At the GGA-PBE level, Zr3WGe3Si5 in P2 (+4.5% shear strain between [010] and [100]) shows a DOS near E_F (about ±0.4 eV) of 0.290 states/eV per atom, a strain energy of 9.841 meV atom⁻¹ and a shearing stress of 4.312 GPa.

At the DFT-LDA level, the zinc oxide Zn3O4 in Fd-3m (biaxially strained by +2.4% in the (111) plane) shows a DOS near E_F (about ±0.4 eV) of 0.822 states/eV per atom.

At the LDA (VWN) level, Mo5B6 in Cmmm (+3% biaxial strain in the (001) plane) (remark: doubtful: the average over energy may be far from the value at the Fermi level itself, and can even change the other way) shows a DOS near E_F (about ±0.4 eV) of 0.415 states/eV per atom.

According to GGA-PBE, the nickel niobium oxide NiNbO4 in Immm (same cell size and shape as FeNbO4) has a DOS near E_F (about ±0.4 eV) of 0.427 states/eV per atom and a largest local magnetic moment (spin contribution) of 0.774 μ_B.

At the rev-vdW-DF2 level, LaFe4P12 in Im-3 (+2.25% biaxial strain in the (001) plane, other dimensions held) (remark: doubtful) shows a DOS near E_F (about ±0.4 eV) of 0.305 states/eV per atom.

At the rev-vdW-DF2 level, TiMo3Se4Te4 in Pm shows a DOS near E_F (about ±0.4 eV) of 0.501 states/eV per atom.

According to DFT-LDA, ordered SnMoS3.5Se0.5 in P3m1 (under uniaxial strain of +1.5% in the [11-20] direction) has a DOS near E_F (about ±0.4 eV) of 0.209 states/eV per atom.

According to DFT-LDA, the tin platinum telluride Sn4PtTe10 in P-3m1 (pressure: 8 GPa) has a DOS near E_F (about ±0.4 eV) of 0.488 states/eV per atom.

At the GGA-PBE level, the lutetium manganese gallium silicide Lu3Mn3Ga2Si in P-6 (spin-paired calculation) shows a DOS near E_F (about ±0.4 eV) of 1.188 states/eV per atom.

According to rev-vdW-DF2, C3Si2W in P3m1 (remark: doubtful: the average over energy may be far from the value at the Fermi level itself, and can even change the other way) has a DOS near E_F (about ±0.4 eV) of 0.301 states/eV per atom.

At the r2SCAN meta-GGA level, Ga6N5P in P3m1 shows a DOS near E_F (about ±0.4 eV) of 0.036 states/eV per atom.

At the GGA-PBEsol level, C7GeSi7Sn in P3m1 (under uniaxial strain of +0.5% in the [0001] direction) shows a DOS near E_F (about ±0.4 eV) of 0.141 states/eV per atom, a strain energy of 0.381 meV atom⁻¹ and a uniaxial stress (tension positive) of 2.047 GPa.

At the GGA-PBEsol level, HfWN2 in P-6 (+2.25% biaxial strain in the (0001) plane) shows a DOS near E_F (about ±0.4 eV) of 0.165 states/eV per atom, a strain energy of 22.32 meV atom⁻¹ and an average of the two in-plane principal stresses (tension taken as positive) of 13.66 GPa.

At the GGA-PBEsol level, the tantalum niobium carbide Ta6NbC7 in Immm (biaxially strained by -2% in the (010) plane) shows a DOS near E_F (about ±0.4 eV) of 0.305 states/eV per atom, a strain energy of 26.13 meV atom⁻¹ and an average of the two in-plane principal stresses (tension taken as positive) of -20.13 GPa.

According to DFT-LDA, FePt2Ni9 in P4/mmm (-1% uniaxial strain along [001]) has a DOS near E_F (about ±0.4 eV) of 1.401 states/eV per atom, a spin polarization near E_F of -44.86 % and a largest local magnetic moment (spin contribution) of 2.790 μ_B.

At the GGA-PBE level, CaCdCo2Al8 in Cmmm shows a DOS near E_F (about ±0.4 eV) of 0.303 states/eV per atom.

According to DFT-LDA, W3MoS2Te6 in Pm (at 2 GPa) has a DOS near E_F (about ±0.4 eV) of 0.326 states/eV per atom.

At the r2SCAN meta-GGA level, C4Si3Ta in P3m1 (under uniaxial strain of -3% in the [11-20] direction) shows a DOS near E_F (about ±0.4 eV) of 0.136 states/eV per atom, a strain energy of 13.63 meV atom⁻¹ and a uniaxial stress (tension positive) of -13.24 GPa.

At the DFT-LDA level, the molybdenum nitride Mo8N5 in P-4m2 (same cell size and shape as Ti8N5) shows a DOS near E_F (about ±0.4 eV) of 0.594 states/eV per atom.

According to GGA-PBEsol, Cu2OS in P21/m has a DOS near E_F (about ±0.4 eV) of 0.506 states/eV per atom.

According to DFT-LDA, As4Cl4P2Pb3 in P3m1 (remark: doubtful) has a DOS near E_F (about ±0.4 eV) of 0.229 states/eV per atom.

According to GGA-PBE, Cu2As2O7 (copper(II) pyroarsenate) in C2 (biaxially strained by -2% in the (100) plane) (remark: not the ground state) has a DOS near E_F (about ±0.4 eV) of 0.157 states/eV per atom, a spin polarization near E_F of -1.97 %, a largest local magnetic moment (spin contribution) of 0.591 μ_B, a strain energy of 4.219 meV atom⁻¹ and an average of the two in-plane principal stresses (tension taken as positive) of -2.605 GPa.

At the GGA-PBEsol level, the chromium silver telluride Cr2AgTe4 in Fd-3m (biaxially strained by -1% in the (001) plane) shows a DOS near E_F (about ±0.4 eV) of 0.324 states/eV per atom, a spin polarization near E_F of 38.21 %, a largest local magnetic moment (spin contribution) of 2.888 μ_B, a strain energy of 1.066 meV atom⁻¹ and an average of the two in-plane principal stresses (tension taken as positive) of -0.646 GPa.

According to PW91, the Mo-Al compound MoAl5 in P6322 has a DOS near E_F (about ±0.4 eV) of 0.195 states/eV per atom.

At the revTPSS level, the Ti-Ta-W-Co compound TiTa2WCo8 in P3m1 shows a DOS near E_F (about ±0.4 eV) of 1.376 states/eV per atom, a spin polarization near E_F of -11.95 % and a largest local magnetic moment (spin contribution) of 0.936 μ_B.

According to GGA-PBE, the Pt-Ni-Ag-Cu compound Pt2NiAg2Cu7 in Pmm2 has a DOS near E_F (about ±0.4 eV) of 0.455 states/eV per atom.

At the GGA-PBEsol level, AlFe2O4 spinel in Fd-3m (applied [001]–[110] shear of +3.6%) shows a DOS near E_F (about ±0.4 eV) of 0.431 states/eV per atom, a largest local magnetic moment (spin contribution) of 3.808 μ_B, a strain energy of 3.089 meV atom⁻¹ and a shearing stress of 2.689 GPa.

At the optB86b-vdW level, PdS2 (palladium disulfide) in Pbca shows a DOS near E_F (about ±0.4 eV) of 0.222 states/eV per atom.

According to RPBE, Mn3ZnC in Pm-3m (spins alternating (111) planes) has a DOS near E_F (about ±0.4 eV) of 0.870 states/eV per atom and a largest local magnetic moment (spin contribution) of 1.874 μ_B. Experimentally, Mn3ZnC (Pm-3m) has an ordered moment of 1.3 μB (powder, for Mn, 295 K, neutron diffraction).

At the rVV10 level, Pt2SSe3 in Pm (Pm order with 33% unlike pairs) shows a DOS near E_F (about ±0.4 eV) of 0.198 states/eV per atom.

According to PBE+D3(BJ), Sb in Cmce has a DOS near E_F (about ±0.4 eV) of 0.263 states/eV per atom.

At the DFT-LDA level, the aluminum hafnium zirconium carbide Al4HfZrC5 in R3m (-3% biaxial strain in (11-20), no Poisson relaxation) shows a DOS near E_F (about ±0.4 eV) of 0.158 states/eV per atom.